Calculations on LaTiO2S [P4/mmm, tetragonal] (at 4 GPa) with PBE yield a V/N of 14.9 Å³ per atom. With LDA, we obtain for Hf6C5 [C2/m, monoclinic] (+0.8% biaxial strain in the (001) plane) a V/N of 13.2 Å³ per atom. With LDA, we obtain for Ba2HfSi2O8 [P4bm, tetragonal] a V/N of 14.6 Å³ per atom. With PBEsol, we obtain for CoPtNi6Si8 [Pm, monoclinic] (at 10 GPa) a V/N of 11.6 Å³ per atom. Calculations on CdHgZn2S4 [P3m1, trigonal] (P3m1 order with 30% unlike pairs) with PBEsol yield a V/N of 22.0 Å³ per atom. Calculations on CaF2 [Fm-3m] (-1.2% biaxial strain in the (001) plane) with PBEsol yield a V/N of 13.0 Å³ per atom. Experiment gives unstrained CaF2 (Fm-3m) a volume of 13.58 Å³/atom (diffraction). Calculations on SrAl4 [I4/mmm, tetragonal] (+0.8% biaxial strain in the (100) plane) with LDA yield a V/N of 21.4 Å³ per atom. Calculations on Si2N2O [Cmc21] (+3% biaxial strain in the (010) plane) with PBE+D3(BJ) yield a V/N of 12.4 Å³ per atom. In experiments on unstrained Si2N2O (Cmc21), the volume is 11.81 Å³/atom (diffraction). Calculations on NaInO2 [R-3m] with PBE yield a V/N of 15.8 Å³ per atom. Calculations on WMoSe4 [P-3m1] (-1.5% biaxial strain in the (0001) plane) with rev-vdW-DF2 yield a V/N of 20.1 Å³ per atom. With PBEsol, we obtain for Hf3NbN4 [Cmmm, orthorhombic] a V/N of 11.2 Å³ per atom. With LAK, we obtain for In2Ga2SeTe3 [Fmm2, orthorhombic] (+4.5% uniaxial strain along [010]) a V/N of 34.1 Å³ per atom. Calculations on TaNbN2 [P-6, hexagonal] (-1.6% biaxial strain in the (0001) plane) with PBE yield a V/N of 11.3 Å³ per atom. Calculations on In3GaAs4 [R3m, rhombohedral] with PET-OMat-S (machine-learned potential) yield a V/N of 28.2 Å³ per atom. With r²SCAN, we obtain for B1 CsH a V/N of 32.5 Å³ per atom. In the lab, CsH (Fm-3m) shows a volume of 32.40 Å³/atom (diffraction). With PBE, we obtain for LiDy3Cr2Co [Cmcm, orthorhombic] a V/N of 21.6 Å³ per atom.